formula, space group, case, theory, remark, result, experiment
NbWTi2O8, Pm, -, DFT (r2SCAN), -, shortest W–neighbor distance in the first coordination shell 1.933 Å; longest W bond length in the first coordination shell 2.046 Å, -
InGaSb2, P3m1, -, DFT (r2SCAN), doubtful: it includes the strain energy of another functional's geometry, formation enthalpy -0.2 eV per atom, -
RuCo3Si4, R3, "+1% uniaxial strain along [1-100], other dimensions held", DFT (PBEsol), -, avg. NN distance r_NN 2.311 Å; shortest Ru–neighbor distance in the first coordination shell 2.366 Å; longest Ru bond length in the first coordination shell 2.808 Å, -
Fe2IrAl, "P4/mmm, tetragonal", on the lattice of Fe2CoAl, revPBE, -, "near-Fermi-level density of states (DOS, window half-width ≈ 0.2 eV) 0.916 states/eV per atom; mean magnitude of the group velocity on the Fermi surface 2.734 10⁵ m/s", -
Ba2MnNbO6, "I4/mmm, tetragonal", -, PBE+U, -, net magnetization 0.0 μ_B/atom, -
Si2GeO6, "C222, orthorhombic", +1% biaxial strain in the (001) plane, DFT (PBE), doubtful, hole effective mass (harmonic mean over directions) 2.852 m_0, -
ordered Hf0.25Zr0.75O2, "P-4m2, tetragonal", +2% uniaxial strain along [110], DFT (PBEsol), -, cell volume per atom 11 Å^3/atom, -
TaNbCN, "Pmm2, orthorhombic", +3% uniaxial strain along [010], DFT (LDA), -, "near-Fermi-level density of states (DOS, window half-width ≈ 0.2 eV) 0.558 states/eV per atom; mean magnitude of the group velocity on the Fermi surface 3.538 10⁵ m/s", -
Mn6InZnN2, "P4/mmm, tetragonal", -, SevenNet-0 (machine-learned potential), -, frequency of the lowest Γ-point optical mode (negative values denote imaginary frequencies) 69.72 1/cm, -
Ge5Sn, "I-4m2, tetragonal", +0.75% uniaxial strain along [001], CHGNet 0.3.0 (machine-learned potential), doubtful: it relaxed to a cell whose proportions differ from the given one's by over 8%, E_strained − E_unstrained 0.016 meV/atom; uniaxial tensile stress (negative in compression) 0.099 GPa, -
Ni8Ge3Si, Pmm2, -, AM05, doubtful: it includes the strain energy of another functional's geometry, formation enthalpy -0.4 eV per atom, -
Na2BaNBr, "P4/mmm, tetragonal", -, PET-OMat-S (machine-learned potential), -, arithmetic mean of the Voigt and Reuss shear moduli 19.33 GPa; isotropic Young's modulus in the Voigt–Reuss–Hill (VRH) scheme 47.13 GPa; C11 53.71 GPa; C12 19.56 GPa; C13 12.40 GPa; C33 55.43 GPa, -
CsH2PO4, P21/m, -3% uniaxial strain along [001], AM05, -, E_strained − E_unstrained 1.223 meV/atom; uniaxial tensile stress (negative in compression) -0.951 GPa, -
delta-AuSn, -, -, DFT (PBEsol), -, "near-Fermi-level density of states (DOS, window half-width ≈ 0.2 eV) 0.334 states/eV per atom; mean magnitude of the group velocity on the Fermi surface 11.29 10⁵ m/s", -
BiSbSe2Te, -, two-dimensional crystal, GLLB-SC, -, average electron effective mass 0.13 m_0, -
MgSiO3, "R32, rhombohedral", -, DFT (PBEsol), -, cell volume per atom 9 Å^3/atom, MgSiO3 (Pbca): volume = 10.39 Å³/atom (diffraction)
BeBr2, P3121, -, DFT (r2SCAN), -, frequency of the lowest Γ-point optical mode (negative values denote imaginary frequencies) 34.95 1/cm, -
Pb4HgSeTe4, R3m, -, revTPSS, -, hole effective mass (harmonic mean over directions) 0.761 m_0, -
ZrNbP, "Pnma, orthorhombic", "+2.4% biaxial strain in the (001) plane, other dimensions held", DFT (PBEsol), -, "near-Fermi-level density of states (DOS, window half-width ≈ 0.4 eV) 0.450 states/eV per atom; E_strained − E_unstrained 24.71 meV/atom; avg. in-plane stress (+ = tension) 9.668 GPa", -
ordered Co3As0.5P0.5, "C2, monoclinic", "-1.5% biaxial strain in the (010) plane, other dimensions held", DFT (PBEsol), -, avg. NN distance r_NN 2.212 Å; shortest As–neighbor distance in the first coordination shell 2.241 Å; longest As bond length in the first coordination shell 2.401 Å, -
MgZnAl4O8, "F-43m, cubic", -, DFT (PBE), -, lattice constant a 8.172 Å; volumetric mass density 3.963 g/cm3; avg. NN distance r_NN 1.939 Å; shortest Al–neighbor distance in the first coordination shell 1.932 Å; longest Al bond length in the first coordination shell 1.939 Å, -
ordered Hf0.5Zr0.5, "P-6m2, hexagonal", +3% biaxial strain in the (0001) plane, PET-OMat-S (machine-learned potential), -, E_strained − E_unstrained 23.09 meV/atom; avg. in-plane stress (+ = tension) 5.158 GPa, -
SnPtS4, "C2/m, monoclinic", -, DFT (LDA), -, computed E_g (direct) 1.231 eV, -
Ta2NbC3, "Amm2, orthorhombic", -, SevenNet-0 (machine-learned potential), -, bulk modulus B 265 GPa, -
GaSBr, -, "two-dimensional crystal, +1% biaxial strain in its plane", PBEsol+SOC, -, hole effective mass (harmonic mean over directions) 0.434 m_0, -
ordered Mo0.5W0.5Te2, -, two-dimensional crystal, r2SCAN+rVV10, -, IP 4.9 eV, -
Nb6CoCu, "Pm-3, cubic", -, WC, "doubtful: the average over energy may be far from the value at the Fermi level itself, and can even change the other way", "near-Fermi-level density of states (DOS, window half-width ≈ 0.2 eV) 0.946 states/eV per atom", -
RbLiTaNbO6, "R3m, rhombohedral", -, PW91, doubtful: it includes the strain energy of another functional's geometry, formation enthalpy -2.6 eV per atom, -
YPb2BiO6, Fm-3m, -, DFT (LDA), doubtful: it includes the strain energy of another functional's geometry, formation enthalpy -1.8 eV per atom, -
CdZnIn4O8, "F-43m, cubic", "+1.5% uniaxial strain along [001], other dimensions held", DFT (PBEsol), -, average electron effective mass 0.15 m_0, -
β-BiAsO4, -, -, DFT (PBEsol), -, formation enthalpy -1.4 eV per atom, "BiAsO4 (phase not stated): formation enthalpy = -795.21 kJ/mol, or -1.3736 eV/atom (298.15 K)"
Ca2TiSnO6, "Pmm2, orthorhombic", -, DFT (PBE), -, volumetric mass density 4.382 g/cm3; avg. NN distance r_NN 2.027 Å; lattice constant a 3.952 Å; b-axis length 7.864 Å; c 4.180 Å; Ca-site bond length averaged over the 12 nearest neighbours 2.857 Å, -